Computed values

Formula, Symmetry, Functional, Remark, Volume [Å³/atom], observed
In4AgAu7Bi2Sb2, Cm, DFT-PBEsol, -, 21.8, -
Al₃GaSb₂As₂, Cmm2, DFT-r2SCAN, -, 26.0, -
AgAl₃AsPTe₂, I2₁2₁2₁, DFT-r2SCAN, -, 25.9, -
Ni₅Al, Pmmn, DFT-r2SCAN, -, 10.8, -
AuCu₃In, Imma, PET-MAD-S 1.6 (machine-learned potential), -, 14.7, -
Ba₂UNiO₆, Fm3̄m, TM, -, 14.3, -
Mg₂GeO₄, Pbam, MACE-MPA-0 (machine-learned potential), -, 10.1, Mg2GeO4 (Fd-3m): volume 10.01 Å³/atom (diffraction)
Sr₂LaTe₃, P3̄m1, PET-MAD-S 1.6 (machine-learned potential), -, 36.3, -
Pb₂Ti₄O₉F₂, C2/m, DFT (LDA), -, 12.0, -
Sc₃AuO₆, P1̄, DFT-PBEsol, -, 11.3, -
Hf5TiCo4Li6, Amm2, MACE-MPA-0 (machine-learned potential), -, 16.6, -
MnGaGe, P4/nmm, DFT (LDA), -, 14.1, -
Ge₄SSe₂Te, Pm, rVV10, -, 25.6, -
AgAlTe₂, Pmn2₁, DFT-PBEsol, -, 30.2, AgAlTe2 (I-42d): volume 29.31 Å³/atom (diffraction)
Pt₃NiAl₄, P4/mmm, optB88-vdW, -, 14.1, -
Ba₂ZnSn, Fm3̄m, DFT (LDA), -, 33.0, -
CdMn₂Br₆, P3̄1m, rVV10, -, 27.7, -
BaMgCu, P4/nmm, PET-OMat-S (machine-learned potential), -, 30.8, -
Cs₂PtF₄Cl₂, I4/mmm, DFT-PBEsol, -, 22.6, -
Ba₂CrNbO₆, Fm3̄m, r2SCAN-L, not the ground state, 13.1, -
Sr₂Pt₂AlGa₃Si₂, C2, PET-OMat-S (machine-learned potential), -, 20.2, -
Y₂IrSi, Amm2, PET-OMat-S (machine-learned potential), -, 22.0, -
BaRhCoSn₂, P4/nmm, DFT-PBEsol, -, 21.7, -
HfTa4C5, I4/m, PET-OMat-S (machine-learned potential), -, 11.4, -
HfPtGe, Pnma, PET-OMAD-S (machine-learned potential), -, 16.5, -
D022 WNi₃, -, DFT-PBEsol, -, 11.5, -
Ir₄Rh₆NiPt₃, P1, HISS, -, 13.7, -
BaYbLuNiO₅, Imm2, DFT-r2SCAN, "doubtful: the pseudopotential, basis or grid may have caused an error", 13.1, -
NbV₃O₈, Pm, DFT-r2SCAN, -, 11.4, -
MgB4, Pnma, PET-MAD-S 1.6 (machine-learned potential), -, 9.0, volume 9.04 Å³/atom (diffraction)
Hf4Ru, P-1, DFT-r2SCAN, -, 19.9, -
Pd₂AsTe, P6̄m2, DFT-PBEsol, -, 19.1, -